{"compound": "B1 AgBr", "system": "neutral vacancy on the bromine sublattice, supercell of 32 atoms", "method": "PBE", "mean outward shift of the defect site's first shell of neighbours [Å]": -0.038, "largest shift of a host atom [Å]": 0.312}
{"compound": "WMoS2Se2", "space_group": "P3m1, #156", "method": "HSEsol", "theoretical widest gap near the Fermi level [eV]": 1.190, "theoretical gap between filled and empty levels [eV]": 1.190, "experimental value": "WMoS2Se2 (alloy, P63/mmc): optical gap = 1.74 eV (nanostructure, UV-Vis absorbance)"}